Simulation summary

According to hybrid DFT (HSE06), Si substituting for Al (4-fold site) in RuPtAl4 (R-3m) (1 in 16) (remark: doubtful: it includes the strain energy of another functional's geometry) has a ΔE_sub of 0.07 eV.

According to DFT (r2SCAN), Ti incorporated on the Zr sublattice (Ti_Zr) (13-fold site) in Fe2Zr3Si4 (C2/m, monoclinic) (1 in 9) has a ΔE_sub of 0.37 eV.

According to DFT-PBEsol, a (311)-oriented surface of Pt (3.5 Å film) has a N(E) within ~0.2 eV of E_F of 1.817 states/eV per atom.

At the HSEsol level, GaB3N2P2 (Cm, monoclinic) shows a N(E) within ~0.4 eV of E_F of 0.094 states/eV per atom.

At the TASK level, a (11-20)-oriented surface of SrLaZn2Si2 (P-3m1, trigonal) (8.4 Å film) shows an electron affinity χ of 2.73 eV.

According to DFT-PBEsol, Hf incorporated on the Yb sublattice (Hf_Yb) in YbH2O2Cl (P2_1/m, monoclinic) (8.33% Hf) has a N(E) within ~0.4 eV of E_F of 2.490 states/eV per atom.

According to DFT-PBEsol, C40 VSi2 (P6_222, hexagonal) has a volume of 12.5 Å³/atom. Measurements on it find a volume of 12.82 Å³/atom (diffraction).

According to DFT (r2SCAN), the (110) surface of ScHfCo2 (P4/mmm) (6.6 Å film) has a calculated band gap E_g of 0.00 eV.

At the r2SCAN+rVV10 level, the (100) surface of CoCu2Al4 (C2/m) (12.5 Å film) shows a N(E) within ~0.2 eV of E_F of 0.482 states/eV per atom.

At the PBEsol+SOC level, the (001) surface of TmS (Fm-3m) (5.5 Å film) (remark: doubtful: the average over energy may be far from the value at the Fermi level itself, and can even change the other way) shows a N(E) within ~0.2 eV of E_F of 4.542 states/eV per atom.

At the MS-PBEl level, LaYAgCu (F-43m, cubic) shows a calculated band gap E_g of 0.00 eV.

At the DFT (r2SCAN) level, VWO4 (I4_1md, tetragonal) shows a calculated band gap E_g of 0.00 eV.

According to DFT (r2SCAN), the (010) surface of RbK2I3 (Immm) (10.7 Å film) has an ionization potential (IP) of 5.89 eV.

According to Hartree-Fock, Zn substituting for Ga (site 2 of 8) in Ga8Se5S3 (P3m1) (1 in 24) (remark: doubtful) has a cell spin magnetic moment of 1 Bohr magnetons.

At the DFT (r2SCAN) level, GeSi11 (P31m) shows a unit cell dimension a of 6.658 Å and a unit cell dimension c of 6.361 Å.

At the hybrid DFT (HSE06) level, a neutral Se vacancy in MgCd2ZnSe4 (P-42m) (32-atom cell) shows a calculated widest gap in the density of states around E_F of 2.322 eV and a calculated occupied-unoccupied gap of 2.322 eV.

According to BEEF-vdW, a neutral Mn vacancy (11-fold site) in CaMn6As4 (P-6m2) (33-atom cell, from the pure elements) (remark: not the ground state; doubtful: it includes the strain energy of another functional's geometry) has a defect formation energy of 0.98 eV.

According to M11-L, P incorporated on the Si sublattice (P_Si) (site 5 of 7) in Si7C (Pm, monoclinic) (7.14% P) has a N(E) within ~0.4 eV of E_F of 0.195 states/eV per atom.

At the DFT-PBEsol level, RuCoSi2 (P2_1, monoclinic) shows a total magnetic moment per atom of 0.18 μB/atom.

At the TM level, a (0001) film of Ag3Cu (about 9 Å thick, with Mg for the outermost Ag) shows an electron work function of 4.18 eV.

At the DFT (r2SCAN) level, a neutral vacant Ga site (Va_Ga) (9-fold site) in Zr3RhGa5 (P31m, trigonal) (27-atom cell) shows an average nearest-neighbor outward relaxation at the defect site of -0.093 Å and a greatest distance moved by any host atom of 0.146 Å.

At the PET-OMat-S (machine-learned potential) level, LaFe2C2 (Fddd) shows a volume of 12.0 Å³/atom.

At the DFT (r2SCAN) level, Sc incorporated on the Hf sublattice (Sc_Hf) in HfVCo4 (F-43m, cubic) (1 in 4) shows a N(E) within ~0.4 eV of E_F of 1.021 states/eV per atom, a spin polarization near E_F of -25.17 % and a largest on-site spin moment of 1.669 Bohr magnetons.

According to HSE06+D3(BJ), an isolated sheet of Nb2WS5Se (Cm, monoclinic) (1 layer) (remark: doubtful: it includes the strain energy of another functional's geometry) has an E_form of -0.95 eV per atom.